DFT results

Compound & Space group & Case & Functional & Remark & Result & experimental value \\
\hline
RbCrCl3 & I4/mcm & - & r2SCAN+U+rVV10 & - & magnetization M 0.80 μ_B/atom & - \\
Cs2LiGdI6 & Fm-3m & - & GGA-PBE & - & volume 44.8 Å³ per atom & - \\
FLuO & R-3m, No. 166 & - & HSE06 hybrid DFT & - & magnetization M 0.00 μ_B/atom & - \\
KO2V & I-42d, No. 122 & - & r2SCAN+U & - & ρ 3.23 g/cm^3; decomposition energy (negative if stable) 82 meV/atom & - \\
BaGe2Os2 & I4/mmm, No. 139 & - & r2SCAN meta-GGA & - & bulk modulus B 72 GPa & - \\
B3O6Y & Ibam, No. 72 & - & r2SCAN meta-GGA & - & shear modulus 65 GPa; E 171 GPa & - \\
As2BaFeNi & I-4m2, No. 119 & - & r2SCAN meta-GGA & - & largest atomic magnetic moment 2.73 μ_B; magnetisation μ0M 0.00 T; Fermi-level spin polarization magnitude 0.0 %; energy gain of the FM state over the most stable alternative spin configuration -196 meV per magnetic atom & - \\
O15Pb2Sr3Ta4 & P-3c1, No. 165 & - & HSE06 hybrid DFT & - & computed band gap 4.28 eV & - \\
polar orthorhombic HfO2 & Pca21, No. 29 & - & r2SCAN meta-GGA & - & ρ 10.47 g/cm^3; decomposition energy (negative if stable) 20 meV/atom; cohesive energy per atom 7.80 eV/atom & HfO2 (monoclinic, P21/c): cohesive energy 7.81 eV per atom (atomization enthalpy at 298 K, thermochemical cycle); HfO2 (phase not stated): density 10.108 g/cm³ (X-ray diffraction) \\
Eu2IBrF2 & P4mm & - & r2SCAN+rVV10 & - & ρ 6.54 g/cm^3; decomposition energy (negative if stable) 7 meV/atom; cohesive energy per atom 4.77 eV/atom & - \\
cubic Si2Sr & - & - & r2SCAN meta-GGA & - & bulk modulus B 63 GPa & bulk modulus 50.3 GPa (Si2Sr type) \\
C15 Fe2Zr & - & - & GGA-PBE & - & volume 14.5 Å³ per atom & volume 14.83 Å³/atom (diffraction) \\
Fe3Ge2B & P6/mmm & - & r2SCAN meta-GGA & - & largest atomic magnetic moment 2.10 μ_B; magnetisation μ0M 0.00 T; Fermi-level spin polarization magnitude 0.0 %; energy gain of the FM state over the most stable alternative spin configuration -24 meV per magnetic atom & - \\
MgNi2Si2 & I4/mmm, No. 139 & - & r2SCAN meta-GGA & - & formation energy per atom -0.40 eV/atom & - \\
Mn2Fe3Ti3O12 & P1 & - & r2SCAN+U & - & decomposition energy (negative if stable) 22 meV/atom & - \\
Sc(OH)3 & R-3 & - & DD-r2SCANH & - & computed band gap 8.97 eV & - \\
As4Cs2Mn4Sr & I4/mmm, No. 139 & - & r2SCAN+rVV10 & - & largest atomic magnetic moment 3.94 μ_B; magnetisation μ0M 0.00 T; energy gain of the FM state over the most stable alternative spin configuration -407 meV per magnetic atom & - \\
4H-Ge & - & - & r2SCAN+rVV10 & - & shear modulus 56 GPa; E 133 GPa & Ge (Fd-3m): Young's modulus 128 GPa; Ge (diamond cubic, Fd-3m): shear modulus 52 GPa (300 K, square root of c44(c11-c12)/2 from single-crystal constants) \\
ClIn & Cmcm, No. 63 & - & G0W0 with the Wannier-Mott model (from r2SCAN) & - & lowest G₀W₀-BSE excitation energy at Q = 0 2.18 eV & - \\
FeNiO4V & Pnma, No. 62 & - & r2SCAN+U & - & computed band gap 1.39 eV & - \\
NaHf2N3 & I4/mmm & - & r2SCAN meta-GGA & - & formation energy per atom -1.58 eV/atom & - \\
Cl4Mo & P2/c, No. 13 & - & r2SCAN+U+rVV10 & the magnetic order is undecided & largest atomic magnetic moment 1.38 μ_B; magnetisation μ0M 0.19 T; energy gain of the FM state over the most stable alternative spin configuration 1 meV per magnetic atom & - \\
CrCu2FeO4 & R-3m, No. 166 & - & r2SCAN+U & - & volume 11.2 Å³ per atom & - \\
Mg4NdTe5 & P-6m2, No. 187 & - & r2SCAN+rVV10 & - & volume 27.2 Å³ per atom & - \\
BN5Sr2 & P2/m, No. 10 & - & r2SCAN meta-GGA & - & ρ 3.22 g/cm^3; cohesive energy per atom 4.95 eV/atom & - \\
O4PbSc2 & Pmmn, No. 59 & - & HSE06 hybrid DFT & - & computed lowest direct bandgap 3.13 eV & - \\
K2Mg3P4Si & C222, No. 21 & - & r2SCAN meta-GGA & - & magnetization M 0.00 μ_B/atom & - \\
Li2BaSnS4 & I-42m & - & vdW-DF-cx & - & magnetization M 0.00 μ_B/atom & - \\
SrPa2O6 & P63/mcm & - & DD-r2SCANH with spin-orbit coupling & - & DD-r²SCANH Eg(min. direct) − Eg(fundamental) 0.21 eV & - \\
CuO5PZn & C2/m, No. 12 & - & r2SCAN meta-GGA & - & magnetization M 0.00 μ_B/atom & - \\
Al2Cr15Lu2 & R-3m, No. 166 & - & GGA-PBE & - & volume 13.6 Å³ per atom & - \\
AlLaMg & Imma, No. 74 & (211) surface plane & r2SCAN meta-GGA & - & surface energy σ 1.02 J/m^2 & - \\